triclinic KAuI6 (P-1) was studied in r2SCAN, where its r2SCAN gap without the coupling equals 0.85 eV.
Within r2SCAN, Pd3Cu2Au7 (Fmmm) is found to have a colour CIELAB (L*) of 80, a colour CIELAB (a*) of 1, a colour CIELAB (b*) of 5 and a colour CIELAB (C*) of 5.
Within r2SCAN, tetragonal CoZn (P4/mmm) is found to have a mean Bader basin volume (Co) of 12.2 Å³ and a mean Bader basin volume (Zn) of 11.9 Å³.
orthorhombic Sr2Ir5B4 (Fmmm) was studied in r2SCAN, where its interband ε2 (3 eV) equals 11 and its interband ε2 (5 eV) equals 7.8.
Within r2SCAN+rVV10, orthorhombic UBr2Cl (Cmcm) is found to have an electron mass (along a) of 0.29 m_e, an electron mass (along b) of 1.3 m_e and an electron mass (along c) of 1.9 m_e.
monoclinic ordered PdTe1.5Se0.5 (C2/m) was studied in r2SCAN+rVV10, where its states at the Fermi level per eV per atom of its element (Pd 4d) equals 0.23, its states at the Fermi level per eV per atom of its element (Te 5s) equals 0.018, its states at the Fermi level per eV per atom of its element (Te 5p) equals 0.43 and its states at the Fermi level per eV per atom of its element (Se 4p) equals 0.32.
Within r2SCAN+rVV10, YMgInTe3 (Cmcm) is found to have a field gradient Vzz (Y) of 3.46 ×10²¹ V/m², a field gradient's asymmetry (Y) of 0.03, a field gradient Vzz (Mg) of -0.85 ×10²¹ V/m², a field gradient's asymmetry (Mg) of 0.30, a quadrupole coupling size (Mg) of 4.07 MHz and a highest NQR line (Mg) of 1.20 MHz.
Within r2SCAN, tetragonal Sr2IrGa7 (P-4m2) is found to have an electrons per atom (filled shells, Ir 5d) of 8.2, a band centre from the Fermi level (filled shells, Ir 5d) of -2.27 eV, an electrons per atom (filled shells, Ga 4s) of 1.1, a band centre from the Fermi level (filled shells, Ga 4s) of -6.75 eV, an electrons per atom (filled shells, Ga 4p) of 2.3 and a band centre from the Fermi level (filled shells, Ga 4p) of -3.36 eV.
Within r2SCAN, tetragonal Zr4VFe5 (P4/mmm) is found to have an elastic constant (C11) of 223 GPa, an elastic constant (C12) of 64.8 GPa, an elastic constant (C13) of 62.1 GPa, an elastic constant (C33) of 212 GPa, an elastic constant (C44) of 37.9 GPa and an elastic constant (C66) of 54.3 GPa.
Within r2SCAN, ScRuPtAl (Pmmm) is found to have a states at the Fermi level per eV per atom of its element (Sc 3d) of 0.23, a states at the Fermi level per eV per atom of its element (Ru 4d) of 0.15, a states at the Fermi level per eV per atom of its element (Pt 5d) of 0.068 and a states at the Fermi level per eV per atom of its element (Al 3p) of 0.12.
orthorhombic FeNi2Au (Pmmm) was studied in r2SCAN, where its net magnetic moment equals 1.13 μB/atom.
CdTh(AsO4)2 (I-4m2) was studied in r2SCAN+SOC, where its valence spin splitting equals 16 meV, its valence spin splitting coefficient α equals 0.22 eV Å and its conduction spin splitting equals 0.00 meV.
orthorhombic DyPdGa2 (Cmcm) was studied in r2SCAN, where its elastic constant (C44) equals 63.0 GPa, its elastic constant (C55) equals 81.9 GPa and its elastic constant (C66) equals 42.2 GPa.
Ba2SrIrO6 (Fm-3m) was studied in r2SCAN, where its field gradient Vzz (Ba) equals 0.38 ×10²¹ V/m², its field gradient's asymmetry (Ba) equals 0.01, its quadrupole coupling size (Ba) equals 2.17 MHz, its highest NQR line (Ba) equals 1.08 MHz, its field gradient Vzz (Sr) equals -0.21 ×10²¹ V/m² and its field gradient's asymmetry (Sr) equals 0.02.
orthorhombic ScSn5 (Cmmm) was studied in r2SCAN, where its field gradient Vzz (Sc) equals -0.70 ×10²¹ V/m², its field gradient's asymmetry (Sc) equals 0.18, its quadrupole coupling size (Sc) equals 3.72 MHz and its highest NQR line (Sc) equals 0.795 MHz.
Within r2SCAN+rVV10, TlAgGa2Cl8 (R-3) is found to have a mean Bader charge (Tl) of 0.81 e, a mean Bader charge (Ag) of 0.66 e, a mean Bader charge (Ga) of 1.64 e and a mean Bader charge (Cl) of -0.60 e.
Within HSE06, monoclinic RbIn5S8 (C2/m) is found to have a computed least direct gap of 2.45 eV and a computed band gap with spin-orbit coupling of 2.33 eV.
orthorhombic Ni5Ge3 (Cmmm) was studied in r2SCAN, where its width of hyperbolic range equals 0.00 eV and its mean interband ε2 from 800 to 2500 nm equals 25.
cubic SmTl3 (Pm-3m) was studied in r2SCAN, where its unscreened plasma energy of free electrons equals 6.17 eV, its lowest plasmon equals 11.02 eV, its plasmonic quality −ε1/ε2 at 633 nm equals 0.85, its sunlight absorbed by an opaque piece equals 26 %, its daylight through a 10 nm film equals 23 % and its mean interband ε2 from 800 to 2500 nm equals 47.
Bi2CrSe4 (C2/m) was studied in r2SCAN+rVV10, where its sizes of spin moments (with spin-orbit coupling, Cr) equals 3.42 μB and its net spin moment (with spin-orbit coupling) equals 3.87 μB per formula unit.
Within r2SCAN+rVV10, rhombohedral La8CSe4S3 (R-3m) is found to have a reflectance (450 nm) of 17 %, a reflectance (550 nm) of 12 %, a reflectance (633 nm) of 28 % and a reflectance (650 nm) of 30 %.
Ti3Ni2Pd (P4/mmm) was studied in r2SCAN, where its formation energy equals -0.40 eV/atom.
Within r2SCAN+U shifted to the HSE06 gap, orthorhombic LiFePtO4 (Imma) is found to have a computed onset above band gap of 0.13 eV, an onset of direct absorption at 10 per μm of 3.99 eV, a direct absorption at 589 nm of 0.00 per μm and an efficiency of an ideal solar cell 0.5 μm thick by direct absorption of 5.0 %.
BaGe3 (I4/mmm) was studied in r2SCAN, where its computed band gap equals 0.00 eV. Measurements on it find a band gap of 0 eV (a metal, no gap).
orthorhombic LaPd2Ga4 (Pnma) was studied in r2SCAN, where its electrons per atom (filled shells, La 5d) equals 2.1, its band centre from the Fermi level (filled shells, La 5d) equals -2.39 eV, its electrons per atom (filled shells, La 4f) equals 0.2, its band centre from the Fermi level (filled shells, La 4f) equals -1.66 eV, its electrons per atom (filled shells, Pd 4d) equals 9.2 and its band centre from the Fermi level (filled shells, Pd 4d) equals -3.71 eV.
hexagonal Tb5Si3B (P63/mcm) was studied in r2SCAN, where its states at the Fermi level per eV per atom of its element (Tb 5d) equals 0.84, its states at the Fermi level per eV per atom of its element (Si 3p) equals 0.41 and its states at the Fermi level per eV per atom of its element (B 2p) equals 1.09.
Within r2SCAN, cubic TiNbMoMn (F-43m) is found to have a colour CIELAB (L*) of 82, a colour CIELAB (a*) of 1, a colour CIELAB (b*) of 8 and a colour CIELAB (C*) of 8.
RaNbF6 (C2/m) was studied in r2SCAN, where its energy above hull equals 0.0 meV/atom, its cohesive energy equals 5.29 eV/atom, its density equals 5.61 g/cm³ and its formation energy with spin-orbit coupling equals -3.643 eV/atom.
TlAuPuSe3 (Cmcm) was studied in r2SCAN+rVV10 shifted to the HSE06 gap, where its computed onset above band gap equals 0.59 eV, its onset of direct absorption at 10 per μm equals 0.98 eV, its direct absorption at 589 nm equals 14 per μm and its efficiency of an ideal solar cell 0.5 μm thick by direct absorption equals 1.2 %.
Within r2SCAN, Heusler Ru2NbGa (Fm-3m) is found to have a permittivity at 633 nm (ε1) of 31 and a permittivity at 633 nm (ε2) of 22.
Within r2SCAN, Zr2CuAuGa2 (P3m1) is found to have a permittivity at 633 nm (ε1) of 7.6 and a permittivity at 633 nm (ε2) of 24.
Y3C2 (R-3m) was studied in r2SCAN+rVV10, where its nearest neighbours (Y–C) equals 2.38 Å.